Calculated properties

ZrPdPt₄ (space group C2/m) by r²SCAN => computed band gap 0.00 eV
Sr₂Pd₄SnAs₃ (space group P4̄m2) by r²SCAN => computed band gap 0.00 eV
TbYO₂Te (space group P2₁/m) by r²SCAN (remark: 4f levels left out) => computed band gap 2.28 eV
CsZnAcF₆ (space group Imma) by HSE => computed band gap 6.99 eV
Ca₃Si₂P₄ (space group P2₁/c) by HSE => computed band gap 1.53 eV
Cu₂MgMn₃O₈ (space group P4₃32) by HSE => computed band gap 0.82 eV
C₁₆H₁₁NO₃ (space group P1̄) by HSE => computed band gap 1.43 eV
Yb₃P₆O₆N₈ (space group P3̄) by HSE => computed band gap 3.15 eV
ScGa (space group P4/mmm) by r²SCAN => computed band gap 0.00 eV
NaTiO(PO₄) (space group P2₁/c) by HSE => computed band gap 4.92 eV
TiVSe₂I₂ (space group Imm2) by HSE => computed band gap 1.39 eV
C₁₅H₇NO₃ (space group P2₁) by HSE => computed band gap 2.12 eV
La₄Co₃RuO₁₂ (space group P1̄) by HSE => computed band gap 1.72 eV
YBiO₃ (space group R3c) by HSE => computed band gap 4.30 eV; vs experimental value: YBiO3 (defective fluorite-type cubic, Fm-3m): smallest direct gap = 3.6 eV (film, spectroscopic ellipsometry and optical transmission)
La₂CoNiSn₄ (space group Amm2) by r²SCAN => computed band gap 0.00 eV
filled skutterudite Co₄GaSb₁₂ by r²SCAN => computed band gap 0.00 eV
RhAuIn₂ (space group P4/mmm) by HSE => computed band gap 0.00 eV
PdHfF6 (space group P-31c) by HSE => computed band gap 4.43 eV
MgZnGe (space group P4/nmm) by HSE => computed band gap 0.00 eV
Nb₂Te₆I (space group P2₁/c) by HSE => computed band gap 1.03 eV
Sr₃CeTh₂N₆ (space group C2/m) by r²SCAN => computed band gap 1.31 eV
RbNbBr₆ (space group F4̄3m) by HSE => computed band gap 2.21 eV
FrK₂I₃ (space group P3̄m1) by HSE => computed band gap 4.69 eV
Sr₅CaTe₆ (space group C2/m) by HSE => computed band gap 2.42 eV